DFT results

rock-salt ScP (space group Fm-3m), (001) surface, 15.8 Å film by PET-MAD-S 1.6 (machine-learned potential) => surface energy per unit area 0.86 J m⁻²
TaAs (space group I4₁md), (110) slab, 6.1 Å slab by PBEsol => surface energy per unit area 2.15 J m⁻²
CaSrF₄ (space group R3̄m), (112̄0) slab, 4.0 Å slab by PBE+D3(BJ) => surface energy per unit area 0.74 J m⁻²
Ti2TaVSi4 (space group Pmm2), Pb substituting for V, 1 in 4 by r2SCAN => DOS near E_F (about ±0.4 eV) 0.540 states/eV per atom
ScGaAlInO₆ (space group R3), Hg-for-Al substitution, sublattice concentration 1/4 by rVV10 => total spin magnetic moment of the cell 1 μB, largest single-site spin moment (m_max) 0.185 μB
In₂Al₃Sb₅ (space group Cm), Pb-for-Al substitution (site 1 of 3), sublattice concentration 1/9 by TPSS (remark: doubtful: it includes the strain energy of another functional's geometry) => substitution energy E_sub 0.99 eV
2H-SiC (space group P63mc), Bi substituting for Si, 1 in 18 by LDA (remark: doubtful: it includes the strain energy of another functional's geometry) => substitution energy E_sub 6.33 eV
Ga₃AlN₂As₂ (space group P3m1), Sn-for-Al substitution, sublattice concentration 1/4 by AM05 (remark: doubtful: it includes the strain energy of another functional's geometry) => substitution energy E_sub 1.91 eV
antimonselite (Sb₂Se₃) by rev-vdW-DF2 => electron band mass 0.42 m0; vs experiment: electron mass = 2.2 m_e
Ba3Al2Si2 (space group Immm), neutral Si vacancy, 35-atom cell by PBEsol => DOS near E_F (about ±0.4 eV) 0.613 states/eV per atom
SnSiO₄ (space group P2₁/c), (010) slab, 6.8 Å slab by RPBE+D3 => E_vac − E_CBM 5.48 eV
In4Ga2AsP2Sb3 (space group P1) by WC (remark: doubtful: it includes the strain energy of another functional's geometry) => In₄Ga₂P₃Sb₃–In₄Ga₂As₃Sb₃ mixing energy (C2 endmembers as reference) -0.645 meV/atom
brucite (MgH₂O₂) by PBE+D3 => average volume per atom 7.9 Å^3/atom; vs experiment: volume = 8.20 Å³/atom (diffraction)
theta-Al2Cu (space group I4/mcm), (101) surface, 7.6 Å film by WC (remark: doubtful: it includes the strain energy of another functional's geometry) => surface energy per unit area 1.27 J m⁻²
L12 Fe₃Pt by PBEsol => DOS near E_F (about ±0.2 eV) 1.155 states/eV per atom, spin polarization P close to the Fermi level -35.28 %, largest single-site spin moment (m_max) 2.520 μB; vs experiment: ordered moment = 2.7 μB (for Fe)
Cd2SSe (space group R3m), (11-20) surface, 8.4 Å film by PBEsol => theoretical electronic band gap 1.51 eV